Simulation summary

With r²SCAN+rVV10, we obtain for TlSiTe₃ (P3̄1m) (remark: without LO-TO splitting) a highest optical phonon frequency at Γ of 457 1/cm. Calculations on Cr₂SnGe₃ (Amm2) with DFT-r2SCAN yield a mass density of 8.168 g/cm3, an avg. NN distance r_NN of 2.591 angstrom, a lattice constant a of 4.615 angstrom, a lattice parameter b of 4.634 angstrom, a c of 8.376 angstrom and an average distance from Sn to its 14 nearest neighbors of 2.899 angstrom. With DFT (LDA), we obtain for LaAuGa₆ (P4/mmm) a density of states within about 0.2 eV of the Fermi energy of 0.277 states/eV per atom. Calculations on NiO (P4₂/mmc) with DFT-PBEsol yield a V/N of 9.6 Å^3/atom. Measurements on NiO (Fm-3m) find a volume of 9.11 Å³/atom (diffraction). With DFT-r2SCAN, we obtain for wurtzite BP a lattice constant a of 3.188 angstrom, a c of 5.290 angstrom, a mass density of 2.981 g/cm3, an avg. NN distance r_NN of 1.957 angstrom, a shortest P–X distance (X in the first shell) of 1.957 angstrom and a first-shell P bond distance (max.) of 1.979 angstrom. In the lab, BP (cubic, F-43m) shows a density of 2.9 g/cm³ (298 K). With PBEsol0+SOC, we obtain for PbHg₂ZnS₄ (I4̄2m) a calculated bandgap of 2.04 eV. Calculations on InAlS₂ (C2/c) with DFT-HSE06 yield an electron band mass of 0.26 m₀. With mBEEF, we obtain for CsKSe (F4̄3m) a direction-averaged hole mass m_h (harmonic mean) of 2.701 m₀. With DFT-HSE06, we obtain for MnCoAl (P4/nmm) a net magnetic moment μ of 1.89 μB per atom. With DFT-r2SCAN, we obtain for Cs₂ScAlTe₄ (C2) (ε_biax = +3% in the (001) plane) a V/N of 46.1 Å^3/atom. Calculations on Cu₃Sn (I4/mmm) with DFT-PBEsol yield a V/N of 13.8 Å^3/atom. Measurements on Cu3Sn (Cmcm) find a volume of 14.27 Å³/atom (293 K, diffraction). With DFT-PBEsol, we obtain for Ba₆NaCd₂In₃ (Immm) a density of states within about 0.4 eV of the Fermi energy of 0.809 states/eV per atom and an enthalpy of mixing ΔH_mix from the Fm3̄m end members Ba₂CdIn and Ba₂NaIn of -9.210 meV atom⁻¹.